DFT results

Q: What does HSE06 hybrid DFT give for MgTiCuZn in F-43m ((110)-plane biaxial strain: +3%, cell clamped out of plane) (remark: without LO-TO splitting)?
A: The top zone-centre optical mode is 272 cm⁻¹.

Task: estimate the WC result for Ru4Cu3NiP4 in P-43m (on the lattice of Ru4NiPd3P4) (remark: doubtful).
Answer: mean density of states in a window of roughly ±0.4 eV centred on EF 0.454 states/eV per atom

Task: estimate the CAM-B3LYP result for RbCaH2F in P4/mmm.
Answer: calculated min. direct gap 7.402 eV

Task: estimate the DFT-LDA result for NaBeAs in P63/mmc.
Answer: mean atomic volume 17.8 Å³ per atom
When it is measured, the volume is 18.85 Å³/atom (diffraction).

Q: What does PBEsol+SOC give for CoO in R3m?
A: The net magnetic moment μ is 0.00 μB per atom.

Task: estimate the DD-r2SCANH result for CsGaBr3 in C2/m.
Answer: calculated bandgap energy 5.66 eV

Q: What does HSE12s give for LaAuGa6 in P4/mmm (pressure: 5 GPa)?
A: The mean density of states in a window of roughly ±0.2 eV centred on EF is 0.180 states/eV per atom.

Q: What does r2SCAN+D3(BJ) give for Be4SO3 in Amm2 (under biaxial strain of -2% in the (001) plane) (remark: without LO-TO splitting)?
A: The top zone-centre optical mode is 944 cm⁻¹.